Calculated properties

We ran HSE06@PBE on wurtzite cadmium telluride and found that its calculated bandgap energy is 1.48 eV. Measurements on CdTe (P63mc) find a band gap of 1.47 eV (film, UV-Vis absorption).
We ran GGA-PBEsol on hexagonal V₂ScN₂Br in P6̄m2 (+3% uniaxial strain along [1-100]) and found that its mean atomic volume is 12.9 A^3/atom.
We ran GGA-PBE on tetragonal Ti₂PbMgO₆ in I4mm and found that its lowest optical phonon frequency at Γ (imaginary shown as negative) is -52.15 cm^-1, its average ε∞ is 4.995, its n∞ (orientational average) is 2.235 and its birefringence n∥ − n⊥ relative to the optic axis is -0.038.
We ran rev-vdW-DF2 on orthorhombic MoWNb₂S₈ in Pmm2 and found that its mean atomic volume is 18.3 A^3/atom.
When Ag2Nb3S6Te in Amm2 (-1.5% biaxial strain in the (001) plane) is calculated with PET-OMAD-S (machine-learned potential), the mean atomic volume is 18.7 A^3/atom.
We ran r2SCAN+D3(BJ) on monoclinic PtTaS₄ in P2/m and found that its mean S-site bond distance (CN = 3) is 2.440 angstrom.
We ran GGA-PBEsol on Zn4GeSiO8 in I-4 and found that its unit-cell parameter a is 7.085 angstrom, its c is 6.541 angstrom, its calculated density is 4.958 g/cm³ and its mean nearest-neighbour (NN) spacing is 1.778 angstrom.
When KScPBr in R3m is calculated with HSE, the calculated smallest valence-to-conduction band gap at the same k-point is 3.131 eV.
We ran PET-OMAD-S (machine-learned potential) on monoclinic PdPtTe₄ in P2₁/c (-2.4% uniaxial strain along [001]) and found that its ΔE vs. the undeformed cell is 2.767 meV per atom and its stress along the uniaxial loading direction (positive for tension) is -1.605 GPa.
We ran BLYP on Pb2TiSnO6 in P4/mmm and found that its calculated smallest valence-to-conduction band gap at the same k-point is 2.333 eV.
When alpha-Sn in Fd-3m is calculated with GGA-PBE, the mean atomic volume is 36.6 A^3/atom. Experimentally, Sn (Fd-3m) has a volume of 34.19 Å³/atom (diffraction).
We ran GGA-PBE on monoclinic Ga₄N₃F₃ in C2 and found that its ΔHf is -1.06 eV per atom.
When PbWSe4 in P2/m is calculated with vdW-DF, the calculated bandgap energy is 0.00 eV.
We ran PET-MAD-S 1.6 (machine-learned potential) on SrCaPBr in P4/mmm (remark: without LO-TO splitting) and found that its highest Γ-point phonon frequency is 219 cm^-1.
We ran LDA on hexagonal MoWSe₂Te₂ in P6̄m2 and found that its calculated bandgap energy is 0.61 eV.
We ran GGA-PBE on tetragonal AlCu₂Co in P4/mmm (on the lattice of RuCu2Al) and found that its calculated bandgap energy is 0.00 eV.